* Mn4Cu3Al [Immm, no. 71], 12 GPa: r²SCAN volume 10.7 Å³ per atom
* Cr2NbWN4 [P3m1, no. 156]: PET-OMat-S (machine-learned potential) volume 11.6 Å³ per atom
* TaSe2 [Fmm2, no. 42]: HSE06+D3(BJ) volume 20.7 Å³ per atom; vs measured: TaSe2 (P63/mmc): volume 21.67 Å³/atom (diffraction)
* HfTaO4 [P4/nmm, no. 129], 15 GPa: PBEsol volume 9.9 Å³ per atom
* Ta2Nb4As3Bi3 [Cm, no. 8], under biaxial strain of -3% in the (100) plane: PET-OMat-S (machine-learned potential) volume 20.2 Å³ per atom
* NiAl2Se4 [C2/m]: PBEsol (remark: not the ground state; doubtful) volume 18.5 Å³ per atom
* MnCo2Pt5 [Cmmm, no. 65]: PBEsol volume 13.8 Å³ per atom
* CaLaIn4 [F-43m, no. 216]: PBEsol volume 26.2 Å³ per atom
* Na3CrI6 [P-31c, no. 163]: r²SCAN volume 36.7 Å³ per atom
* Ag2V2TiSe6 [P-31m, no. 162]: MACE-MPA-0 (machine-learned potential) volume 21.2 Å³ per atom
* Cu4Ag3Sn3 [P3m1, no. 156], under biaxial strain of -1.5% in the (0001) plane: SevenNet-l3i5 (machine-learned potential) volume 19.1 Å³ per atom
* Ca3Mg3In2Ga [P-62m]: LDA volume 24.6 Å³ per atom
* Ba2MgSeO6 [Fm-3m, no. 225]: OFR2 volume 12.5 Å³ per atom
* SrCoF4 [Cmcm, no. 63]: PET-OMat-S (machine-learned potential) volume 14.9 Å³ per atom
* Ru12Al2Ga [I4/m]: PBEsol volume 13.5 Å³ per atom
* Hf2InC MAX phase [P6_3/mmc, no. 194], uniaxial strain ε = -3% along [1-100]: r²SCAN volume 17.2 Å³ per atom
* WNbSi3C5 [P3m1, no. 156]: PBEsol volume 11.5 Å³ per atom
* Zr3CN2 [P-3m1, no. 164]: PET-OMat-S (machine-learned potential) volume 12.5 Å³ per atom
* C4HN5 [P2_1/c, no. 14], under biaxial strain of +0.8% in the (010) plane: r²SCAN+rVV10 volume 12.1 Å³ per atom; vs measured: unstrained C4HN5 (P21/c): volume 12.52 Å³/atom (110 K, diffraction)
* AuGa3As2Se2 [P-4m2, no. 115]: r²SCAN0 volume 23.3 Å³ per atom
* TaO2 [P21/c]: PBEsol volume 11.5 Å³ per atom; vs measured: TaO2 (I41/a): volume 11.31 Å³/atom (diffraction)
* YZnIn [C2/m, no. 12]: r²SCAN volume 22.6 Å³ per atom
* Ga4AlAsBi4 [Imm2, no. 44]: PBEsol volume 29.8 Å³ per atom
* Hf4Pt4AlInSb2 [I-4, no. 82]: r²SCAN+rVV10 volume 20.7 Å³ per atom
* In5GaN3Sb3 [Pmm2, no. 25]: PBEsol volume 22.6 Å³ per atom
* Cs2UO2Cl4 [C2/m, no. 12], under biaxial strain of +0.75% in the (001) plane: r²SCAN volume 29.9 Å³ per atom; vs measured: unstrained Cs2UO2Cl4 (C2/m): volume 28.58 Å³/atom (100 K, diffraction)
* Sr2OTe [P4/nmm, no. 129]: HSE06 volume 27.3 Å³ per atom
* Fe2NiB [I-4, no. 82]: PBEsol volume 9.1 Å³ per atom
* CoNi5Cu4 [P4/mmm, no. 123], uniaxial strain ε = -1.6% along [100]: PBEsol volume 10.6 Å³ per atom
* NiTlSe [C2/m]: r²SCAN volume 22.5 Å³ per atom
* Co4RuSi5 [P4/m, no. 83]: HISS volume 10.4 Å³ per atom
* PuTl3 [Pm-3m], +1.5% biaxial strain in the (111) plane: LDA volume 25.2 Å³ per atom